compound	space group	system	functional	remark	result	experiment
Ir7V	Fm-3m, no. 225	neutral O interstitial, cell size N_atoms = 32	OFR2	-	density of states within about 0.4 eV of the Fermi level 0.743 states/eV per atom	-
Bi2CuY	P4/nmm, no. 129	-	LDA	doubtful	density of states within about 0.2 eV of the Fermi level 0.340 states/eV per atom	-
SrPtPdO6	P312	(11-20) surface, 5.2 Å film	GGA-PBEsol	-	electron affinity 6.05 eV	-
Ca2SnTe3	Immm	-	r2SCAN+rVV10+SOC	doubtful: it includes the strain energy of another functional's geometry	formation energy -1.34 eV per atom	-
LiCl	P6_3/mmc, no. 194	neutral H interstitial, cell size N_atoms = 48	GGA-PBEsol	doubtful	largest spin moment on one atom 0.304 μB	-
Ga3NiCa3	P-1, no. 2	Pd substituting for Ni, substitution level 1/4	LDA	-	density of states within about 0.4 eV of the Fermi level 0.664 states/eV per atom	-
CuEuSb	P6_3/mmc, no. 194	neutral antisite Sb on the Cu sublattice, cell size N_atoms = 24	HSE12	doubtful	density of states within about 0.4 eV of the Fermi level 0.120 states/eV per atom	-
ZnSrO2	Pna2_1, no. 33	-	HSE	-	calculated widest gap near the Fermi level 3.623 eV; calculated gap between filled and empty levels 3.623 eV	ZnSrO2 (Pnma): band gap 3.95 eV (nanostructure, optical absorption edge)
NiPd2CoFe4	I4/mmm, no. 139	-	WC	-	density of states within about 0.4 eV of the Fermi level 0.917 states/eV per atom; spin polarisation near the Fermi level -42.23 %; largest spin moment on one atom 2.753 μB	-
Al3InPd4La2	C222, no. 21	-	HSE	-	density of states within about 0.4 eV of the Fermi level 0.548 states/eV per atom	-
Al2Ru3Ta	P4/mmm, no. 123	-	PET-MAD-S 1.6 (machine-learned potential)	-	volume 14.2 Å³ per atom	-
β-FeSO4	-	Al substituting for Fe, substitution level 1/8	r2SCAN+rVV10	-	net spin moment of the cell 27 μB; largest spin moment on one atom 3.468 μB	-
SnCa2SiO6	C2/m, no. 12	-	WC	-	volume 10.9 Å³ per atom	-
Ir5Ru7	P3m1, no. 156	-	LDA	-	density of states within about 0.4 eV of the Fermi level 0.845 states/eV per atom	-
Ga3Co2RhZr3	-	(10-10)-cut slab, approximately 12 Å thick, indexed in the ordered unit cell, with Mn on the outermost Co sites	HSE	doubtful: the result may owe much to the strain of another method's geometry	work function 3.79 eV	-
CaO4Cl2	-	sheet	TM	-	electron affinity 2.72 eV	-
6R-TaS2	R3m, no. 160	Mn substituting for Ta (site 1 of 2), substitution level 1/8	HSE	-	density of states within about 0.4 eV of the Fermi level 0.296 states/eV per atom; largest spin moment on one atom 4.112 μB	-
Cr2CoTe4	C2/m, no. 12	-	r2SCAN+rVV10	-	density of states within about 0.2 eV of the Fermi level 0.318 states/eV per atom; spin polarisation near the Fermi level 23.44 %; largest spin moment on one atom 3.336 μB	-
Al6Cd4O12Te	I-43m, no. 217	-	r²SCAN	-	lattice constant a 8.976 Å	-
3C-SiC	F-43m	Mg substituting for Si, 1 in 27	GGA-PBEsol	-	net spin moment of the cell 2 μB; largest spin moment on one atom 0.184 μB	-
Zn2Cd2MgSe5	R3m, no. 160	-	HSE03	-	calculated band gap 1.67 eV	-
ZnAcPO	P4/nmm, no. 129	Si substituting for P, substitution level 1/8	GGA-PBEsol	-	substitution energy 1.73 eV	-
Ge3SiC	C2/m, no. 12	neutral antisite C on the Si sublattice, pure-element reservoirs, 30-atom supercell	r2SCAN+SOC	doubtful: it includes the strain energy of another functional's geometry	formation energy 0.81 eV	-
Bi2AgSe3Cl (010) surface	P2_1/m, no. 11	d_slab = 6.1 Å	HISS	-	calculated smallest direct gap 2.125 eV	-